According to HSE06@PBE, gamma-TeO₂ has a calculated smallest direct gap of 4.370 eV. As measured, TeO2 (alpha-TeO2 (paratellurite), P41212) has a smallest direct gap of 3.79 eV (powder, diffuse reflectance spectroscopy).